Simulation summary

Q: What does r2SCAN+rVV10 give for Sb3C16F9 (P3)?
A: The volume is 13.4 Å³/atom.

Task: estimate the r²SCAN result for Th2SiO6 (C2/c).
Answer: volume 12.8 Å³/atom

Task: estimate the r2SCANh result for FrAuO2 (Cmcm).
Answer: volume 25.8 Å³/atom

Q: What does r²SCAN give for AgCd (Immm)?
A: The volume is 19.4 Å³/atom.
Measurements on AgCd (Pm-3m) find a volume of 18.46 Å³/atom (diffraction).

Task: estimate the r²SCAN result for AcRu2Si2 (I4/mmm).
Answer: volume 19.0 Å³/atom

Task: estimate the GGA-PBEsol result for LiAgMn2O5 (C2/m).
Answer: volume 11.6 Å³/atom

Q: What does r²SCAN give for LiCaVO4 (Ima2)?
A: The volume is 12.1 Å³/atom.

Q: What does r2SCAN+D4 give for PClF2 (Pnma)?
A: The volume is 20.9 Å³/atom.

Q: What does r2SCAN+U give for Mn2VF6 (P4_2/mnm)?
A: The volume is 13.0 Å³/atom.

Q: What does GGA-PBE give for MgTa3Ru2Pt2 (P4/nmm)?
A: The volume is 16.3 Å³/atom.

Q: What does HSEsol give for WBr2Cl4 (P-1)?
A: The volume is 29.3 Å³/atom.

Q: What does r2SCAN+U give for MgMnF6 (R-3)?
A: The volume is 11.7 Å³/atom.